Simulation summary

- CuMgSb (P6_3mc, hexagonal): PET-OMat-S (machine-learned potential) volume 20.0 Å³ per atom [expt.: CuMgSb (F-43m): volume = 19.55 Å³/atom (diffraction)]
- In4Ba9 (P-1, triclinic), neutral vacancy on the indium sublattice (V_In), 26-site supercell: AM05 density of states within about 0.4 eV of the Fermi level 1.050 states/eV per atom
- MnAg2GeTe4 (I-42m, tetragonal), neutral tellurium-on-manganese antisite (Te_Mn), 32-site supercell: PBEsol+DMFT largest lasting moment of a d shell in the paramagnet 4.166 μB, largest instantaneous moment of a d shell 4.231 μB
- GaCaLiN2 (P2_1/c, monoclinic), phosphorus at the nitrogen position (P_N) (site 2 of 2), 1/16 substitution: hybrid DFT (HSE06) lattice constant a 5.833 Å, lattice constant b 7.017 Å, lattice constant c 5.973 Å, mean distance from the doped site to its 4 nearest neighbours 2.289 Å, change in volume per atom 4.515 %
- NbLiO2 (P6_3/mmc, hexagonal), arsenic at the oxygen position (As_O), 1/16 substitution: DFT (r2SCAN) (remark: doubtful) mean distance from the doped site to its 6 nearest neighbours 2.483 Å
- CdMgSSe (100) (Pmn2_1, orthorhombic), 10.4 Å slab: hybrid DFT (HSE06) calculated band gap 3.08 eV
- ZnNiPd2Sc4 (R-3m, rhombohedral), neutral vacancy on the palladium sublattice (V_Pd), 32-site supercell: DFT (r2SCAN) mean outward shift of the defect site's first shell of neighbours -0.016 Å, largest shift of a host atom 0.101 Å
- 2H-VS2: rev-vdW-DF2 calculated band gap 0.00 eV
- Sc2AsS (10-10) (R-3m, rhombohedral), 10.8 Å slab: hybrid DFT (HSE06) calculated band gap 0.00 eV
- MoCu2O5 (C2/m, monoclinic), neutral vacancy on the oxygen sublattice (V_O) (4-fold site), 32-atom supercell, elemental reference states: r2SCAN+rVV10 (remark: doubtful: it includes the strain energy of another functional's geometry) defect formation energy 2.40 eV
- MnMg3O4 (100) (I4/mmm, tetragonal), 8.5 Å slab: BEEF-vdW (remark: not the ground state) largest spin moment on one atom 4.452 μB
- Ba6PN2 (010) (C2/m, monoclinic), 6.2 Å slab: hybrid DFT (HSE06) work function 2.38 eV